{"compound": "rhombohedral CsN3", "space_group": "R-3m, no. 166", "method": "HSE06", "calculated bandgap energy [eV]": 4.9}
{"compound": "monoclinic NbLuS3O", "space_group": "C2, no. 5", "method": "DD-RSH-CAM", "calculated bandgap energy [eV]": 1.7}
{"compound": "gamma-Sr2GeSe4", "system": "ε_biax = -1.5% in the (001) plane", "method": "LDA", "calculated bandgap energy [eV]": 1.6, "measured": "unstrained Sr2GeSe4 (Ama2): band gap = 2.0 eV (optical)"}
{"compound": "orthorhombic Na6K3As2P", "space_group": "Immm, no. 71", "method": "HSE06", "calculated bandgap energy [eV]": 1.3}
{"compound": "monoclinic PbTlKI4", "space_group": "Cm, no. 8", "method": "HSE06", "calculated bandgap energy [eV]": 3.0}
{"compound": "CaZn3SeTe3", "space_group": "R3m", "method": "HSEsol", "calculated bandgap energy [eV]": 2.1}
{"compound": "RbMgAgTe2", "space_group": "I-4m2", "method": "LC-ωPBE", "calculated bandgap energy [eV]": 6.8}
{"compound": "CaAg2GeS4", "space_group": "I222", "system": "+0.75% uniaxial strain along [100]", "method": "evGW0@r2SCAN", "calculated bandgap energy [eV]": 1.5}
{"compound": "tetragonal GaIrCa2N", "space_group": "P4/mmm, no. 123", "method": "vdW-DF-cx", "calculated bandgap energy [eV]": 0.0}
{"compound": "CdCuZn2", "space_group": "P4/mmm", "method": "HLE17", "calculated bandgap energy [eV]": 0.0}
{"compound": "LuBrI2", "space_group": "P21/m", "system": "on the lattice of LaBrI2", "method": "optB88-vdW", "calculated bandgap energy [eV]": 1.9}
{"compound": "SrY2P", "space_group": "R-3m", "system": "on the lattice of CaY2P", "method": "HISS+SOC", "calculated bandgap energy [eV]": 0.0}
{"compound": "rock-salt MgSe", "space_group": "Fm-3m", "system": "-1.2% uniaxial strain along [001]", "method": "PBEsol", "calculated bandgap energy [eV]": 1.7, "measured": "unstrained MgSe (zinc blende, F-43m): band gap = 4.05 eV (300 K)"}
{"compound": "cubic CoCaNaH6", "space_group": "F-43m, no. 216", "method": "LAK", "calculated bandgap energy [eV]": 2.8}
{"compound": "rhombohedral InY3O6", "space_group": "R3, no. 146", "method": "r2SCAN", "calculated bandgap energy [eV]": 4.3, "measured": "Y1.5In0.5O3 (alloy, Ia-3): band gap = 4.7 eV (film, UV-vis transmission)"}
{"compound": "monoclinic C4S6", "space_group": "P21/c, no. 14", "method": "GW (G₀W₀@HSE06)", "calculated bandgap energy [eV]": 3.2}